Simulation summary

fluorite-type BaF2, started as C2/m by r²SCAN → density 4.899 g/cm³, mean distance to the nearest neighbour 2.682 Å, lattice constant a 6.195 Å, shortest distance from Ba to another atom 2.682 Å; vs experiment: density = 4.9 g/cm³, a = 6.2 Å
CsAg5Bi2 [P3m1] by r²SCAN → density of states within about 0.2 eV of the Fermi level 0.330 states/eV per atom
α-GaN, +2% biaxial strain in the (10-10) plane, other dimensions held by Tersoff (force field) → energy relative to the unstrained cell 13.25 meV/atom, mean in-plane stress, positive in tension 8.909 GPa
FeB2 [R-3m] by GGA-PBEsol → density of states within about 0.2 eV of the Fermi level 0.561 states/eV per atom
HfNb3Ga2N2 [P3m1] by optPBE-vdW (remark: doubtful: it includes the strain energy of another functional's geometry) → energy of formation -0.84 eV/atom
TaMo2 [Cmcm] by MS-PBEl → density of states within about 0.2 eV of the Fermi level 0.503 states/eV per atom
InGaSTe2 [Cc] by r²SCAN → lowest optical phonon at the zone centre (negative if imaginary) 40.12 cm⁻¹, mean electronic relative permittivity 7.253, long-wavelength refractive index (mean over directions) 2.693
InSbV2O8 [P2] by PET-MAD-S 1.6 (machine-learned potential) → volume 19.0 Å³/atom
ZnCd3As4O14 [C2] by GGA-PBEsol → bulk modulus 101 GPa
Sn2TaS3Te3 [P3m1] by r²SCAN → density of states within about 0.2 eV of the Fermi level 0.535 states/eV per atom
RuAu3 [P-6m2] by GGA-PBEsol → volume 16.2 Å³/atom
HfZrO4 [I4_1/a] by TASK → theoretical smallest direct gap 5.600 eV
BaPbCdO2Br2 [Cm] by GGA-PBEsol (remark: without LO-TO splitting) → top optical phonon 506 cm-1
TaMoW6 [P4/mmm] by mBEEF → theoretical band gap 0.00 eV
3C-SiC [F-43m], +2.25% shear strain between [110] and [001] by HSE → theoretical smallest direct gap 5.594 eV; vs experiment: unstrained SiC (3C, F-43m): smallest direct gap = 5.8 eV (X5v-X1c critical point transition, assigned with band calculation, reflectivity)
ZrAuGa [F-43m], -0.75% uniaxial strain along [001] by PBEsol on HSE06 bands with spin–orbit coupling → electron mobility at 300 K (mean over directions) 414.4 cm²/(V s), electron mobility at 300 K (along the stress) 379.6 cm²/(V s), electron mobility at 300 K (across the stress, on average) 431.7 cm²/(V s)
Cs5HBr4 [I4/m] by r²SCAN → energy of formation -1.73 eV/atom
MgSeO4 [I-4] by GGA-PBEsol (remark: doubtful: it relaxed to a cell whose proportions differ from the given one's by over 8%) → hole mass (harmonic mean over directions) 6.479 m_e
BaCuTe2 [I-4m2] by WC → theoretical band gap 0.00 eV
SrSnP [P4/nmm] by r2SCAN+rVV10 → density of states within about 0.2 eV of the Fermi level 0.260 states/eV per atom
CsRhF6 [R-3] by HISS → volume 19.0 Å³/atom
2H delafossite AuAlO2 by PET-OMAD-S (machine-learned potential) → volume 11.1 Å³/atom
WGe [P2_13], -1.5% uniaxial strain along [111] by SevenNet-l3i5 (machine-learned potential) → lowest optical phonon at the zone centre (negative if imaginary) 51.46 cm⁻¹
Ta4W3 [P6/mmm] by SevenNet-l3i5 (machine-learned potential) → volume 18.0 Å³/atom
Cu2ZnSnSe2S2 [Fmm2], 1 + 1 superlattice by r2SCAN+rVV10 (remark: doubtful: the gap is so narrow that the bands may be crossed or inverted) → theoretical band gap 0.12 eV
SiBiS3 [P-31m] by PET-OMAD-S+D3(BJ) (machine-learned potential) → shear modulus (Hill average) 14.72 GPa, Young's modulus (Hill average) 38.56 GPa, elastic constant C11 78.59 GPa, elastic constant C12 36.45 GPa, elastic constant C13 13.68 GPa, elastic constant C33 42.62 GPa
Ta3VGa4 [Cm] by SevenNet-0 (machine-learned potential) (remark: doubtful: the cell and its end members may not have kept one structure) → energy of mixing from TaGa and VGa in the Cmcm structure 11.12 meV/atom
Ti2SSe3 [P-3m1] by r2SCAN+rVV10 → lowest optical phonon at the zone centre (negative if imaginary) 43.08 cm⁻¹
Al4NP3 [P-4m2] by SG4 → transverse speed of sound in a polycrystal 4.358 km/s, elastic Debye temperature 561.5 K
MgHgTe2 [P3m1] by PET-MAD-S 1.6 (machine-learned potential) → bulk modulus 37 GPa
CsCuS [Cmcm] by r²SCAN → energy of formation -0.88 eV/atom
NbPtIn [F-43m] by GGA-PBEsol → energy of formation -0.43 eV/atom